[Tersoff (force field)] ordered Si0.5Ge0.5 (Imm2, no. 44): average volume per atom = 21 Å³/atom
[MACE-MPA-0 (machine-learned potential)] Ge3Ta2Zr (P-3m1, no. 164): average volume per atom = 19 Å³/atom
[LDA] beta-O7V2Zn2: average volume per atom = 12 Å³/atom; vs experiment: volume = 12.71 Å³/atom (diffraction)
[PBE] Ba2FN (P-3m1, no. 164), +4.5% biaxial strain in the (0001) plane: average volume per atom = 25 Å³/atom
[PBE] ordered Sn0.5Si0.5O2 (C2, no. 5): average volume per atom = 19 Å³/atom
[GFN1-xTB (tight binding)] AlGa2P3 (Imm2, no. 44): average volume per atom = 22 Å³/atom
[MACE-MPA-0 (machine-learned potential)] Li2MgO6Si2 (R-3, no. 148): average volume per atom = 11 Å³/atom
[PET-OMAD-S (machine-learned potential)] cubic Cl3CsPb: average volume per atom = 35 Å³/atom; vs experiment: volume = 35.22 Å³/atom (diffraction)
[PBE] GeSi2 (Cm), +1.5% uniaxial strain along [001]: average volume per atom = 22 Å³/atom
[PBE] B2 AlFe: average volume per atom = 12 Å³/atom; vs experiment: volume = 12.32 Å³/atom (diffraction)
[PBEsol] HfS4Sn (P-4m2, no. 115): average volume per atom = 21 Å³/atom
[PBE] O6Pb2TiZr (P4/mmm, no. 123): average volume per atom = 14 Å³/atom
[PET-OMat-S (machine-learned potential)] CaMnZn (P4/nmm, no. 129): average volume per atom = 22 Å³/atom
[vdW-DF-cx] SnVGe2 (P-4m2): average volume per atom = 26 Å³/atom
[SevenNet-l3i5 (machine-learned potential)] CsCl-type AgZn: average volume per atom = 16 Å³/atom; vs experiment: volume = 15.72 Å³/atom (diffraction)
[PBEsol] KO (P-62m, no. 189): average volume per atom = 18 Å³/atom; vs experiment: KO (Cmce): volume = 19.10 Å³/atom (diffraction)